Calculated properties

With PET-OMat-S (machine-learned potential), we obtain for cubic fluorite SnO2 a volume per atom of 11.4 Å3/atom. In experiments on SnO2 (P42/mnm), the volume is 11.92 Å³/atom (diffraction). With GGA-PBEsol, we obtain for GeSn4 (R-3m) (+1.2% uniaxial strain along [010]) a volume per atom of 32.6 Å3/atom. With Tersoff (force field), we obtain for α-cristobalite SiO2 ((110) plane strained biaxially by +2%) a volume per atom of 15.7 Å3/atom. Experimentally, unstrained SiO2 (P41212) has a volume of 14.11 Å³/atom (10 K, diffraction). With GGA-PBEsol, we obtain for SrTiO3 (#194) ((0001) plane strained biaxially by +2.4%) a volume per atom of 12.6 Å3/atom. Experiment gives unstrained SrTiO3 (Pm-3m) a volume of 11.91 Å³/atom (diffraction). Calculations on Zr2HfO6 (Immm) with SevenNet-l3i5 (machine-learned potential) yield a volume per atom of 11.2 Å3/atom. With GGA-PBE, we obtain for YbReMnSb2 (#156) (under 2 GPa pressure) a volume per atom of 22.5 Å3/atom. With GFN1-xTB (tight binding), we obtain for ordered Si0.125Ge0.875 (#8) ((010) plane strained biaxially by +2%) a volume per atom of 24.7 Å3/atom. Calculations on ordered Mg0.5Cd0.5S0.5Te0.5 (#156) ((0001) plane strained biaxially by +2%) with GGA-PBE yield a volume per atom of 30.3 Å3/atom. Calculations on Ga5AlN6 (#156) with SevenNet-0 (machine-learned potential) yield a volume per atom of 11.5 Å3/atom. Calculations on L12 Pd3Sn (uniaxial strain ∥ [111]: +0.5%) with MACE-MPA-0+D3(BJ) (machine-learned potential) yield a volume per atom of 16.1 Å3/atom. Measurements on unstrained Pd3Sn (Pm-3m) find a volume of 15.71 Å³/atom (diffraction). With PET-OMAD-S (machine-learned potential), we obtain for YPt2Ga2 (#139) ((110) plane strained biaxially by -4.5%) a volume per atom of 17.8 Å3/atom. With MACE-MPA-0 (machine-learned potential), we obtain for Tl2InI3 (Cmmm) a volume per atom of 39.4 Å3/atom. Calculations on Ta2NbN3 (#189) (under 2 GPa pressure) with GGA-PBEsol yield a volume per atom of 11.1 Å3/atom. With PET-OMat-S (machine-learned potential), we obtain for B2 TiCo (uniaxial strain ∥ [111]: -0.75%) a volume per atom of 13.2 Å3/atom. Calculations on GeSi2 (P3m1) (-1% uniaxial strain along [0001]) with r²SCAN yield a volume per atom of 20.8 Å3/atom. With GGA-PBE, we obtain for ordered HgS0.25Se0.25Te0.5 (#10) a volume per atom of 26.0 Å3/atom.